Compound & Symmetry & System & expt. & Theory & Remark & Result \\
\hline
InCdVBr6 & P312, No. 149 & - & - & DFT (PBEsol) & - & lowest optical-branch frequency at the BZ center (negative for an imaginary mode) 24.44 cm⁻¹ \\
Mg5SSe4 & I4/mmm, No. 139 & ε_biax = -1.5% in the (001) plane & - & hybrid DFT (HSE06) & - & calculated band gap 2.78 eV \\
Lu5InWO12 & P1, No. 1 & - & - & DFT (PBEsol) & - & B0 155 GPa \\
Ti4GaGe & P-6m2 & on the lattice of Ti4GaSn & - & DFT (PBEsol) & - & near-Fermi-level density of states (DOS, window half-width ≈ 0.2 eV) 1.050 states/eV per atom \\
Li2CdGeS2Te2 & Fmm2, No. 42 & - & - & hybrid DFT (HSE06) & without LO-TO splitting & highest Γ-point phonon frequency 376 cm⁻¹ \\
In3BSb4 & I-42m, No. 121 & - & - & hybrid DFT (HSE06) & - & lowest optical-branch frequency at the BZ center (negative for an imaginary mode) 49.46 cm⁻¹ \\
CuAu-ordered copper indium diselenide & - & - & CuInSe2 (I-42d): shear modulus = 21.81 GPa (polycrystal, 295 K, from pulse-echo speeds of sound), Poisson's ratio = 0.35 (polycrystal, 295 K, from pulse-echo speeds of sound); CuInSe2 (chalcopyrite, I-42d): Young's modulus = 68.8 GPa (ultrasound); CuInSe2 (diamond-like, I-42d): longitudinal speed of sound = 3.77 km/s (literature experiment), transverse speed of sound = 2.1 km/s (literature experiment) & PET-OMAD-S (machine-learned potential) & - & Voigt–Reuss–Hill shear modulus 20.51 GPa; Young's modulus (Voigt–Reuss–Hill average) 55.28 GPa; energy difference ΔE with respect to the I-42d phase 0.9 meV/atom; Poisson's ratio νH in the Hill approximation 0.347; longitudinal sound velocity vl (polycrystalline) 3.890 km/s; transverse sound velocity vt of the polycrystalline aggregate 1.882 km/s \\
lithium hexafluorotantalate (LiTaF6) & Fm-3m, No. 225 & - & - & vdW-DF3-opt1 & - & formation energy per atom -3.41 eV per atom \\
ZrMn2Co2Cu & Imm2, No. 44 & - & - & DFT (PBEsol) & not the ground state & Poisson's ratio νH in the Hill approximation 0.321; longitudinal sound velocity vl (polycrystalline) 5.821 km/s; transverse sound velocity vt of the polycrystalline aggregate 2.990 km/s; ΘD (elastic) 430.9 K \\
InAlN2 & P3m1, No. 156 & ε_[0001] = -0.75%, uniaxial & - & DFT (PBEsol) & - & strain energy Es 0.622 meV/atom; longitudinal stress in uniaxial tension (+) or compression (−) -1.886 GPa \\
Ti2NbAl3 & P-6m2 & - & - & DFT (r2SCAN) & - & cell volume per atom 16.8 A^3/atom \\
calcium titanium oxide (CaTiO3) & R3c, No. 161 & - & CaTiO3 (Pnma): volume = 11.17 Å³/atom (diffraction) & DFT (PBEsol) & - & cell volume per atom 11.2 A^3/atom \\
magnesium sulphide (MgS) & P63mc, No. 186 & - & - & DFT (LDA) & - & calculated band gap 3.39 eV \\
Ta3Ru4Cu & Pmmm, No. 47 & - & - & SG4 & - & cell volume per atom 14.8 A^3/atom \\
HfPt2Se4Te2 & P-3m1, No. 164 & in the unit cell of TiPt2Se4Te2 & - & hybrid DFT (HSE06) & doubtful & near-Fermi-level density of states (DOS, window half-width ≈ 0.2 eV) 0.157 states/eV per atom \\
RbCdYBr3Cl3 & P1, No. 1 & - & - & r2SCAN0 & - & calculated band gap 5.99 eV \\
eta-Ti3N2 & R-3m & - & - & DFT (r2SCAN) & - & lowest optical-branch frequency at the BZ center (negative for an imaginary mode) 154.5 cm⁻¹ \\
Pb5C2Ge2Sn & R3m, No. 160 & - & - & DFT (r2SCAN) & - & near-Fermi-level density of states (DOS, window half-width ≈ 0.2 eV) 0.374 states/eV per atom \\
TaW2B6 & R-3m, No. 166 & ε_[11-20] = -1.5%, uniaxial & - & DFT (LDA) & - & near-Fermi-level density of states (DOS, window half-width ≈ 0.2 eV) 0.307 states/eV per atom \\
tetrafluorosilane (SiF4) & I-43m, No. 217 & - & volume = 15.83 Å³/atom (diffraction) & DFT (LDA) & - & cell volume per atom 13.5 A^3/atom \\
Hf4AuSiC2 & P-6m2, No. 187 & - & - & r2SCAN+SOC & - & formation energy per atom -0.86 eV per atom \\
Mo2WSe6 & Cm, No. 8 & under 1 GPa pressure & - & r2SCAN+D3(BJ) & - & lowest optical-branch frequency at the BZ center (negative for an imaginary mode) 117.7 cm⁻¹ \\
Nb4InC2P & P-6m2, No. 187 & - & - & PET-MAD-S 1.6 (machine-learned potential) & - & cell volume per atom 14.8 A^3/atom \\
Rb2KTlCl4 & P2/m, No. 10 & - & - & r2SCAN+SOC & - & calculated band gap 4.24 eV \\
Ag5Sn & C2, No. 5 & ε_biax = -1% in the (100) plane & - & hybrid DFT (HSE06) & - & cell volume per atom 18.4 A^3/atom \\
Mg2Al2S2Se3 & P-3m1 & - & - & HSE06+D3 & - & calculated direct gap Eg,dir 2.466 eV \\
YRhNiIn & Imm2 & - & - & SG4 & - & cell volume per atom 17.2 A^3/atom \\
CrTiCN & R3m, No. 160 & under 7.5 GPa pressure & - & r2SCAN+SOC & - & near-Fermi-level density of states (DOS, window half-width ≈ 0.2 eV) 0.373 states/eV per atom; largest single-site spin moment (m_max) 2.526 μ_B; maximum absolute local orbital moment 0.021 μ_B \\
TaNi5 & Cmmm, No. 65 & -2.25% biaxial (001) strain at constant perpendicular cell length & - & EAM (force field) & - & lowest optical-branch frequency at the BZ center (negative for an imaginary mode) 151.1 cm⁻¹ \\
SrCaLa4In2N2 & I4/mmm & - & - & r2SCAN+SOC & - & calculated band gap 0.00 eV \\
MoIrGeSi & P4mm, No. 99 & - & - & SG4 & - & cell volume per atom 13.8 A^3/atom \\
Na3LiB2F10 & C2/m, No. 12 & - & - & r2SCAN+D3(BJ) & doubtful: it includes the strain energy of another functional's geometry & formation energy per atom -3.11 eV per atom \\